Computed values

AlO(OH) in Cmc21 by the RPA on the volume (on r2SCAN's orbitals) -> volume by the RPA 8.24 Å³ per atom [observed: volume 8.16 Å³/atom (diffraction)]
Ag4Al2Y in I4/mmm, No. 139 by the RPA on the volume (on r2SCAN's orbitals) -> volume by the RPA 18.15 Å³ per atom
InLiMgNi in F-43m, No. 216 by the RPA on the volume (on r2SCAN's orbitals) -> volume by the RPA 15.69 Å³ per atom
tetragonal TlInSe2 in I4/mcm by the RPA on the volume (on r2SCAN's orbitals) -> volume by the RPA 27.87 Å³ per atom [observed: volume 27.90 Å³/atom (diffraction)]
FeH8Li6 in Fm-3m, No. 225 by the RPA on the volume (on r2SCAN's orbitals) -> volume by the RPA 7.90 Å³ per atom
AsBi2S in R-3m, No. 166 by the RPA on the volume (on r2SCAN's orbitals) -> volume by the RPA 25.64 Å³ per atom
BaIn2 in Imma, No. 74 by the RPA on the volume (on r2SCAN's orbitals) -> volume by the RPA 31.88 Å³ per atom
AgGa2ITe3 in P1, No. 1 by the RPA on the volume (on r2SCAN's orbitals) -> volume by the RPA 32.12 Å³ per atom
Na2O6Si2Zn in Fdd2, No. 43 by the RPA on the volume (on PBEsol's orbitals) -> volume by the RPA 12.89 Å³ per atom [observed: volume 12.87 Å³/atom (diffraction)]
BCu2GaS4 in I-42m, No. 121 by the RPA on the volume (on r2SCAN's orbitals) -> volume by the RPA 16.32 Å³ per atom
Ag3Sb2Sr in C2/m, No. 12 by the RPA on the volume (on r2SCAN's orbitals) -> volume by the RPA 24.09 Å³ per atom
Mg2N3P in Cmc2_1, No. 36 by the RPA on the volume (on r2SCAN's orbitals) -> volume by the RPA 10.79 Å³ per atom [observed: volume 10.87 Å³/atom (diffraction)]
Ba2H2O3 in C2/m, No. 12 by the RPA on the volume (on r2SCAN's orbitals) -> volume by the RPA 15.35 Å³ per atom
GaSe4Th5 in I4/m, No. 87 by the RPA on the volume (on r2SCAN's orbitals) -> volume by the RPA 26.37 Å³ per atom
CNiTh2 in Cmcm, No. 63 by the RPA on the volume (on r2SCAN's orbitals) -> volume by the RPA 20.38 Å³ per atom
BaInAlTe4 in P4/nbm by the RPA on the volume (on r2SCAN's orbitals) -> volume by the RPA 36.79 Å³ per atom